BAl2N2As (P3m1) by DFT-r2SCAN → atomic volume 11.7 Å³ per atom
orthorhombic CaVO3 (Pnma) by HSEsol → atomic volume 10.2 Å³ per atom
α-CF4 (C2/c) by MACE-MPA-0+D3(BJ) (machine-learned potential) → atomic volume 15.2 Å³ per atom [measured: volume = 13.32 Å³/atom (diffraction)]
CrTiP (P-62m), +1.6% biaxial strain parallel to (0001) by DFT-r2SCAN → atomic volume 12.9 Å³ per atom [measured: unstrained CrTiP (P-62m): volume = 12.96 Å³/atom (diffraction)]
Sr2Mo2NO5 (P4/mmm) by vdW-DF3-opt1 → atomic volume 12.4 Å³ per atom
C14H10N2 (P2_1/c), under 1 GPa by SCAN+rVV10 → atomic volume 8.3 Å³ per atom [measured: C14H10N2 (P21/c) at ambient pressure: volume = 9.51 Å³/atom (296 K, diffraction)]
C26H16O2 (P21/c), +3% biaxial strain in the (010) plane by HSE06+D3(BJ) → atomic volume 10.1 Å³ per atom [measured: unstrained C26H16O2 (P21/c): volume = 10.26 Å³/atom (296 K, diffraction)]
MgLa3O (Pm-3m), -1% uniaxial strain along [001] by DFT-r2SCAN → atomic volume 26.8 Å³ per atom
PdTa7 (Pm-3) by DFT-HSE06 → atomic volume 17.7 Å³ per atom
Mn2KF7 (Cmmm) by DFT-r2SCAN (remark: doubtful) → atomic volume 13.7 Å³ per atom
TaNaO3 (Cmmm) by PET-OMat-S (machine-learned potential) → atomic volume 13.2 Å³ per atom [measured: TaNaO3 (Pnma): volume = 11.74 Å³/atom (diffraction)]
CO2 (Pbcn), at 1.5 GPa by CHGNet 0.3.0+D3(BJ) (machine-learned potential) → atomic volume 12.8 Å³ per atom [measured: CO2 (Pa-3) at ambient pressure: volume = 14.82 Å³/atom (150 K, diffraction)]
Al5InAs3P3 (P3m1), under 1.5 GPa by DFT-HSE06 → atomic volume 22.1 Å³ per atom
Al4Ga3Ba2Ge (P-4m2), +1.5% biaxial strain parallel to (001) by DFT-r2SCAN → atomic volume 23.2 Å³ per atom
Bi2InTe4 (Pbam) by MACE-MPA-0 (machine-learned potential) (remark: doubtful: it relaxed to a cell whose proportions differ from the given one's by over 8%) → atomic volume 36.3 Å³ per atom
VBaNaF6 (P312), -1% biaxial strain parallel to (0001) by DFT (LDA) → atomic volume 15.0 Å³ per atom
Co3WTa (Cc) by EAM (force field) (remark: doubtful: it relaxed to a cell whose proportions differ from the given one's by over 8%) → atomic volume 13.2 Å³ per atom
Al3ScBN5 (R3m) by DFT-r2SCAN → atomic volume 10.3 Å³ per atom
Ca2SnO4 (Pbam), +1.5% biaxial strain in the (010) plane by DFT-r2SCAN → atomic volume 13.3 Å³ per atom [measured: unstrained Ca2SnO4 (Pbam): volume = 13.02 Å³/atom (diffraction)]
InCoZrMg (P4_2/mmc) by PET-OMat-S (machine-learned potential) → atomic volume 18.3 Å³ per atom
PbTm3Ge (Pm-3m) by PET-OMat-S (machine-learned potential) → atomic volume 30.1 Å³ per atom
Ga2TiTa5C2 (Amm2) by DFT-HSE06 → atomic volume 14.4 Å³ per atom
SrIn6Zn4 (P-6m2) by r²SCAN+rVV10+SOC → atomic volume 22.4 Å³ per atom
C4Br6 (C2/m) by r²SCAN+D3(BJ) → atomic volume 31.3 Å³ per atom